Simulation summary

Crystal & Symmetry & Theory & Result & measured \\
\hline
F$_{8}$MgRb$_{6}$ & Fm-3m & r2SCAN & average Bader charge of Rb 0.89 e; average Bader charge of Mg 1.79 e; average Bader charge of F -0.89 e & - \\
Ca2IrGa2 & C2/m & r2SCAN & shear modulus of elasticity 29.3 GPa; tensile modulus 75.3 GPa; negative ratio of transverse to axial strain 0.28; density ρ 6.15 g/cm^3; bulk modulus 56.6 GPa; universal anisotropy index (5G_V/G$_{R}$ + K$_{V}$/K$_{R}$ − 6) 0.59 & - \\
BaCa(BO3)F & Cm & r2SCAN & hole effective mass along the b axis 2.6 m0; hole effective mass at 4° from the a axis 3.2 m0; m* of holes at 4° from the normal to (001) 19 m0 & - \\
Li2AcInO4 & I-42m & r2SCAN & zz component of the Li electric-field-gradient tensor in its principal axis system 0.39 ×10²¹ V/m²; Li quadrupolar asymmetry parameter η$_{Q}$ 0.00; magnitude of the Li quadrupole coupling constant 0.372 MHz; highest nuclear quadrupole resonance frequency of lithium 0.186 MHz; zz component of the In electric-field-gradient tensor in its principal axis system 0.41 ×10²¹ V/m²; In quadrupolar asymmetry parameter η$_{Q}$ 0.00 & - \\
Bi$_{2}$O$_{6}$Sc & P321 & r2SCAN & perceptual lightness L* 52; CIELAB a* -1; b* value 0.00; chroma (C*$_{ab}$) 1 & - \\
PbS2O3 & Pbca & r²SCAN+rVV10 & V/N 16.4 A^3/atom & volume = 16.68 Å³/atom (293 K, diffraction) \\
InRuZr$_{2}$ & P2/m & r2SCAN & NN Zr–Ru separation 2.74 Å; closest In–In contact distance 3.17 Å & - \\
Al$_{3}$Co$_{2}$Ti & P4/mmm & r2SCAN & C$_{11}$ 254 GPa; C$_{12}$ 83.0 GPa; C$_{13}$ 109 GPa; C$_{33}$ 218 GPa; C$_{44}$ 142 GPa; C$_{66}$ 120 GPa & - \\
GeLa$_{2}$Pt$_{3}$ & Pmm2 & r2SCAN & C$_{11}$ 111 GPa; C$_{12}$ 82.7 GPa; C$_{13}$ 69.2 GPa; C$_{22}$ 170 GPa; C$_{23}$ 136 GPa; C$_{33}$ 182 GPa & - \\
Hg$_{4}$Ni & Im-3m & r2SCAN & ε$_{2}$^inter(3 eV) 13; ε$_{2}$^inter(5 eV) 3.6 & - \\
As$_{4}$BeCdGe$_{2}$ & I-4 & r2SCAN & C$_{11}$ 107 GPa; C$_{12}$ 48.0 GPa; C$_{13}$ 48.8 GPa; C$_{33}$ 108 GPa; C$_{44}$ 53.0 GPa; C$_{66}$ 51.8 GPa & - \\
Ca$_{3}$P$_{2}$Pd$_{4}$Sn$_{2}$ & P-3m1 & r2SCAN & σ$_{abs}$/V for a small spherical nanoparticle in water at λ = 400–700 nm 13 μm²/μm³; σ$_{abs}$/V for a small spherical nanoparticle in water at λ = 700–1350 nm 9.1 μm²/μm³ & - \\